Ti3Os2Cu3 (P4/mmm)
functional: PBE
formation energy per atom: -0.4 eV per atom

tetragonal HgPtPd4Gd2 (No. 123)
functional: r²SCAN
formation energy per atom: -0.8 eV per atom

triclinic H5P3O10 (No. 1)
functional: r²SCAN
formation energy per atom: -1.7 eV per atom

hexagonal GaNi3Hf3Si2 (No. 189)
functional: r²SCAN
formation energy per atom: -0.8 eV per atom

WO3 (R3c)
functional: optB86b-vdW
formation energy per atom: -2.3 eV per atom
measured: WO3 (monoclinic, P21/c): formation enthalpy -842.7 kJ/mol (298 K)

hexagonal IrCrP (No. 189)
functional: PBE
formation energy per atom: -0.4 eV per atom

Ca2Pb (Fm-3m)
functional: PBE
formation energy per atom: -0.5 eV per atom
measured: Ca2Pb (orthorhombic, Pnma): formation enthalpy -209.2 kJ/mol (298 K)

tetragonal CaCsAs (No. 129)
functional: PBE
formation energy per atom: -0.9 eV per atom

TlAuSe2 (P4/mbm)
functional: HSE06
formation energy per atom: -0.2 eV per atom

tetragonal AlTh6Ge2 (No. 140)
functional: r²SCAN
formation energy per atom: -0.5 eV per atom

ScAlN2 (R-3m)
functional: r²SCAN
formation energy per atom: -1.4 eV per atom

tetragonal FeCoSr2O6 (No. 139)
functional: r²SCAN
formation energy per atom: -2.1 eV per atom

Be(BH4)H (I212121)
functional: PBE
formation energy per atom: -0.1 eV per atom

cubic Cu3AsS4 (No. 215)
functional: r²SCAN
formation energy per atom: -0.3 eV per atom
measured: Cu3AsS4 (enargite, Pmn21): formation enthalpy -179 kJ/mol (298.15 K)

orthorhombic InCo2Y (No. 51)
functional: r²SCAN
formation energy per atom: -0.3 eV per atom

Heusler MnCo2Si (No. 225)
functional: r²SCAN
formation energy per atom: -0.5 eV per atom
measured: formation enthalpy -169 kJ/mol (at 298 K, by direct synthesis calorimetry)

Li3NiCoMnO6 (C2)
functional: r²SCAN+U
formation energy per atom: -1.9 eV per atom

monoclinic sodium cyanate (No. 14)
functional: PBE
formation energy per atom: -1.0 eV per atom

Cs2Zn3S4 (C222)
functional: r²SCAN+rVV10
formation energy per atom: -1.2 eV per atom

orthorhombic VCrAlTe4 (No. 26)
functional: r²SCAN
formation energy per atom: -0.5 eV per atom

HfOsSi (P-62m)
functional: LDA
formation energy per atom: -0.9 eV per atom

monoclinic MoCsF6 (No. 12)
functional: PBE
formation energy per atom: -2.7 eV per atom
measured: MoCsF6 (R-3): formation enthalpy -2117 kJ/mol (298 K, alkaline hypochlorite hydrolysis calorimetry)

orthorhombic GaFe2CrGe2 (No. 38)
functional: r²SCAN
formation energy per atom: 0.0 eV per atom

tetragonal HgTl2SiSe4 (No. 121)
functional: r²SCAN+rVV10
formation energy per atom: -0.5 eV per atom